First-principles data

| compound | space group | case | functional | remark | result | experiment |
|---|---|---|---|---|---|---|
| triuranium octaoxide (U3O8) | Cmmm, orthorhombic | (100) facet, film 6.9 angstroms in thickness | GGA-PBEsol | doubtful | electronic DOS in a window of about ±0.2 eV centered on the Fermi energy 1.215 states/eV per atom; electron spin polarization in an energy window around EF 98.73 % | - |
| ThCr2Si2-type Co2NdP2 | - | - | HSE06 hybrid DFT | - | electronic DOS in a window of about ±0.2 eV centered on the Fermi energy 0.259 states/eV per atom; electron spin polarization in an energy window around EF -5.10 %; maximum atom-resolved spin moment 2.982 μ_B | ordered moment 2.78 μB (for Nd, 2 K, neutron powder diffraction) |
| CoSc3Zn2(110) surface | P4/mmm, tetragonal | film 9.0 angstroms in thickness | HSE06 hybrid DFT | - | electronic DOS in a window of about ±0.2 eV centered on the Fermi energy 0.470 states/eV per atom; electron spin polarization in an energy window around EF -3.86 %; maximum atom-resolved spin moment 1.636 μ_B | - |
| Mo4Ta5V | P4/mmm, tetragonal | - | BEEF-vdW | - | electronic DOS in a window of about ±0.2 eV centered on the Fermi energy 0.910 states/eV per atom | - |